First-principles data

BEEF-vdW gives NiFeAs (P$\bar{6}$2m) (remark: not the ground state) a magnetic moment per atom of 0.75 μB/atom.

r2SCAN+rVV10 predicts that VZrTiTe$_6$ (Cm) (biaxial ε$_∥$ = -0.8%, (001) plane) has an a of 14.75 Å, a unit cell dimension b of 3.783 Å, a unit-cell parameter c of 9.463 Å, a mass density of 6.343 g/cm3, a mean nearest-neighbour distance of 2.775 Å and a shortest center-to-vertex distance in the Zr coordination polyhedron of 2.841 Å.

DFT-PBEsol predicts that Zn$_7$Rh (Fm$\bar{3}$m) has a v$_L$ (polycrystal) of 4.617 km s⁻¹, a transverse wave speed c$_T$ in a polycrystalline solid of 2.252 km s⁻¹ and an elastic Debye temperature θ$_D$ of 315.6 K.

When ScSe (Fm-3m) is measured, the volume is 20.09 Å³/atom (diffraction). DFT-r2SCAN predicts that B1 scandium monoselenide has a volume of 20.4 Å³ per atom.

DFT-PBEsol predicts that Co$_3$AgRu$_3$ (R3m) has a volume of 12.6 Å³ per atom.

SevenNet-l3i5 (machine-learned potential) predicts that Y$_3$O (P6$_3$22) has a single-crystal elastic constant C44 of 10.20 GPa, a Poisson's ratio ν$_H$ in the Hill approximation of 0.429, a v$_L$ (polycrystal) of 4.463 km s⁻¹, a transverse wave speed c$_T$ in a polycrystalline solid of 1.571 km s⁻¹ and an elastic Debye temperature θ$_D$ of 189.8 K.

DFT-r2SCAN gives Mg$_3$CdS$_2$Te$_2$ (R3m) a direction-averaged hole mass m$_h$ (harmonic mean) of 0.375 m0.

DFT-HSE06 predicts that Cr2GdGe2 (I4/mmm, #139) (fixed NpCr2Ge2 cell) has a mean density of states in a window of roughly ±0.2 eV centred on E$_F$ of 0.259 states/eV per atom, a spin polarization near E$_F$ of -15.37 % and a largest on-site spin moment of 7.102 μB.

PBEsol+SOC gives V2Cu3Ni3 (Pmmm) (+3.6% uniaxial strain along [010]) a magnetic moment per atom of 0.63 μB/atom.

DFT-PBEsol gives GeTi$_3$O$_8$ (P2/m) an electron effective mass of 0.78 m0.

RPA@r2SCAN predicts that Heusler AlPt$_2$Sc has an enthalpy of formation of -1.15 eV per atom.

Experimentally, unstrained ScVO4 (I41/amd) has a volume of 11.72 Å³/atom (diffraction). PET-OMat-S (machine-learned potential) predicts that scheelite-type scandium orthovanadate (I4$_1$/a) ([110] axis strained uniaxially by -1.6%) has a volume of 10.8 Å³ per atom.